SevenNet-l3i5 (machine-learned potential) predicts that LaPtGe₂Sn in #107 has an elastic constant C44 of 0.86 GPa, a Poisson's ratio (Hill average) of 0.471, a longitudinal speed of sound in a polycrystal of 3.256 km/s, a transverse speed of sound in a polycrystal of 0.757 km/s and an elastic Debye temperature of 91.08 K.
PET-OMAD-S (machine-learned potential) predicts that ZrPt₂Cu in #139 has an elastic constant C44 of 91.94 GPa, a Poisson's ratio (Hill average) of 0.331, a longitudinal speed of sound in a polycrystal of 4.474 km/s, a transverse speed of sound in a polycrystal of 2.250 km/s and an elastic Debye temperature of 302.1 K.
PET-OMAD-S (machine-learned potential) predicts that CuPt-ordered Ga₂PAs in #160 has an elastic constant C44 of 36.39 GPa, a Poisson's ratio (Hill average) of 0.259, a Vickers hardness (empirical estimate) of 6.193 GPa, a longitudinal speed of sound in a polycrystal of 5.145 km/s, a transverse speed of sound in a polycrystal of 2.934 km/s and an elastic Debye temperature of 349.8 K.
PET-MAD-S 1.6 (machine-learned potential) gives Cs₂AuI in #160 an elastic constant C44 of 7.88 GPa, a Poisson's ratio (Hill average) of 0.263, a longitudinal speed of sound in a polycrystal of 1.807 km/s, a transverse speed of sound in a polycrystal of 1.025 km/s and an elastic Debye temperature of 90.84 K.
MACE-MPA-0 (machine-learned potential) gives YSc₂InN₄ in #119 an elastic constant C44 of 131.3 GPa, a Poisson's ratio (Hill average) of 0.223, a longitudinal speed of sound in a polycrystal of 7.793 km/s, a transverse speed of sound in a polycrystal of 4.653 km/s and an elastic Debye temperature of 657.0 K.
PET-OMAD-S (machine-learned potential) gives Y₃InCu₄O₈ in #166 an elastic constant C44 of 21.84 GPa, a highest zone-centre vibration of the computed cell of 664.1 cm⁻¹, an energy of mixing from YCuO2 and InCuO2 in the R-3m structure of 20.35 meV/atom, a Poisson's ratio (Hill average) of 0.354, a longitudinal speed of sound in a polycrystal of 5.747 km/s and a transverse speed of sound in a polycrystal of 2.733 km/s.
PET-OMat-S (machine-learned potential) predicts that LaAu₂In₂ in #139 has an elastic constant C44 of 21.17 GPa, a Poisson's ratio (Hill average) of 0.419, a longitudinal speed of sound in a polycrystal of 3.003 km/s, a transverse speed of sound in a polycrystal of 1.124 km/s and an elastic Debye temperature of 130.6 K.
PET-OMAD-S+D3(BJ) (machine-learned potential) predicts that Sc2InY3N6 in P-3m1 has an elastic constant C44 of 112.0 GPa, a Poisson's ratio (Hill average) of 0.234, a longitudinal speed of sound in a polycrystal of 7.496 km/s, a transverse speed of sound in a polycrystal of 4.419 km/s and an elastic Debye temperature of 626.3 K.
PET-OMat-S (machine-learned potential) predicts that Zr4MoAl3 in I4/mmm has an elastic constant C44 of 85.30 GPa, a Poisson's ratio (Hill average) of 0.369, a longitudinal speed of sound in a polycrystal of 5.123 km/s, a transverse speed of sound in a polycrystal of 2.333 km/s and an elastic Debye temperature of 292.3 K.
PET-MAD-S 1.6+D3(BJ) (machine-learned potential) gives BeHgS₂ in #115 an elastic constant C44 of 39.58 GPa, a Poisson's ratio (Hill average) of 0.317, a longitudinal speed of sound in a polycrystal of 4.539 km/s, a transverse speed of sound in a polycrystal of 2.349 km/s and an elastic Debye temperature of 292.4 K.
SevenNet-0 (machine-learned potential) gives Cd₃PbSe₄ in #160 an elastic constant C44 of 5.72 GPa, a Poisson's ratio (Hill average) of 0.394, a longitudinal speed of sound in a polycrystal of 3.002 km/s, a transverse speed of sound in a polycrystal of 1.257 km/s and an elastic Debye temperature of 133.2 K.
HSE06 gives ZrIrSb in #216 an elastic constant C44 of 85.97 GPa, a Poisson's ratio (Hill average) of 0.290, a longitudinal speed of sound in a polycrystal of 5.101 km/s, a transverse speed of sound in a polycrystal of 2.776 km/s and an elastic Debye temperature of 335.0 K. Experiment gives it a longitudinal speed of sound of 4.479 km/s (polycrystal, 97% dense, 295 K, ultrasonic measurement), a transverse speed of sound of 2.486 km/s (polycrystal, 97% dense, 295 K, ultrasonic measurement) and a Debye temperature of 297 K (polycrystal, 97% dense, from elastic constants, from ultrasonic sound speeds).
MACE-MPA-0 (machine-learned potential) gives CaY₂TiO₆ in #146 an elastic constant C44 of 55.09 GPa, a Poisson's ratio (Hill average) of 0.300, a longitudinal speed of sound in a polycrystal of 6.704 km/s, a transverse speed of sound in a polycrystal of 3.586 km/s and an elastic Debye temperature of 499.5 K.
EAM (force field) gives Ti₂TaMo₃ in #156 an elastic constant C44 of 62.39 GPa, a Poisson's ratio (Hill average) of 0.310, a longitudinal speed of sound in a polycrystal of 5.443 km/s, a transverse speed of sound in a polycrystal of 2.858 km/s and an elastic Debye temperature of 372.4 K.
MACE-MPA-0 (machine-learned potential) gives BaAuNiGa in R3m an elastic constant C44 of 6.89 GPa, a Poisson's ratio (Hill average) of 0.408, a longitudinal speed of sound in a polycrystal of 2.884 km/s, a transverse speed of sound in a polycrystal of 1.136 km/s and an elastic Debye temperature of 131.7 K.
PET-OMat-S (machine-learned potential) gives CaRu2GeP in I4mm an elastic constant C44 of 60.37 GPa, a Poisson's ratio (Hill average) of 0.246, a longitudinal speed of sound in a polycrystal of 5.520 km/s, a transverse speed of sound in a polycrystal of 3.205 km/s and an elastic Debye temperature of 409.7 K.